First-principles data

| compound | symmetry | system | method | result | measured |
|---|---|---|---|---|---|
| cubic YC₁₂ | Fm-3m, No. 225 | - | OFR2 | volume 7 Å³/atom | - |
| TaFePd4 | Cmmm | - | MACE-MPA-0 (machine-learned potential) | elastic Debye temperature 324.0 K | - |
| cubic Ti₂MgO₄ | Fd-3m, No. 227 | - | GFN1-xTB (tight binding) | density of states within about 0.4 eV of the Fermi level 1.100 states/eV per atom | - |
| trigonal PbMg₂F₆ | P-31m, No. 162 | - | HSE06+BSE | binding energy of the lowest direct exciton 1.349 eV; energy of the lowest bright exciton 5.445 eV; refractive index at 589 nm with excitons 1.673 | - |
| monoclinic Ta₂Te₃ | C2/m, No. 12 | +1% biaxial strain in the (001) plane | r²SCAN+D3(BJ) | longest distance from Te to its first shell of neighbours 2.897 Å; strain normal to the (001) plane -0.218 % | - |
| tetragonal ordered Cd₀.₈Zn₀.₂O | I4, No. 79 | - | r²SCAN | calculated smallest direct gap 1.264 eV | Cd0.8Zn0.2O (alloy, Fm-3m): optical gap = 2.52 eV (film, Optical gap) |
| BeCd5Te6 | P3m1 | +1.2% biaxial strain in the (11-20) plane | PBEsol | volume 32 Å³/atom | - |
| rhombohedral Al₄Ni₂Mn | R-3m, No. 166 | - | PET-OMat-S (machine-learned potential) | bulk modulus 123 GPa | - |